{"compound": "ordered Ga1.5Al0.5O3", "space_group": "R-3", "method": "r²SCAN", "computed band gap [eV]": 4.21, "experimental value": "Ga1.5Al0.5O3 (alloy, monoclinic beta, C2/m): band gap = 5.15 eV (film, XPS energy loss onset)"}
{"compound": "GeSi", "space_group": "R-3m", "method": "r²SCAN", "computed band gap [eV]": 0.65, "experimental value": "Si0.5Ge0.5 (alloy, amorphous): optical gap = 1.45 eV (film, hydrogenated a-Si,Ge:H, about 50 at.% Ge, glow discharge, Tauc plot)"}
{"compound": "NaLiBe3O4", "space_group": "I4/m", "method": "DD-RSH-CAM", "computed band gap [eV]": 9.86}
{"compound": "Hf7TeO16", "space_group": "C2", "method": "HSE06", "computed band gap [eV]": 5.23}